Task: estimate the SevenNet-0 (machine-learned potential) result for cubic Cd1 Cl3 Cs1 (Pm-3m, No. 221) (in the CsCdBr3 lattice).
Answer: bulk modulus K 13 GPa

Task: estimate the PET-MAD-S 1.6 (machine-learned potential) result for B2 WMo.
Answer: bulk modulus K 219 GPa

Q: What does PET-OMat-S (machine-learned potential) give for cubic Mo3 Ni1 (Pm-3m, No. 221) (in the Fe3Ni lattice)?
A: The bulk modulus K is 731 GPa.

Q: What does MACE-MPA-0 (machine-learned potential) give for AgZn (P4/mmm) (started as Cmmm) (remark: doubtful)?
A: The bulk modulus K is 87 GPa.

Q: What does MACE-MPA-0 (machine-learned potential) give for PbCaTi2O6 (Pmm2) (remark: doubtful: it relaxed to a cell whose proportions differ from the given one's by over 8%)?
A: The bulk modulus K is 78 GPa.

Task: estimate the PET-OMAD-S (machine-learned potential) result for beta-LiAl (Fd-3m).
Answer: bulk modulus K 47 GPa

Task: estimate the DFT (PBEsol) result for TaP (I41md).
Answer: bulk modulus K 220 GPa
Experiment gives TaP (I41md) a bulk modulus of 225 GPa (synchrotron XRD in a diamond anvil cell).

Task: estimate the PET-OMat-S (machine-learned potential) result for tetragonal Fe1 Ga1 Mo1 (I4mm, No. 107).
Answer: bulk modulus K 182 GPa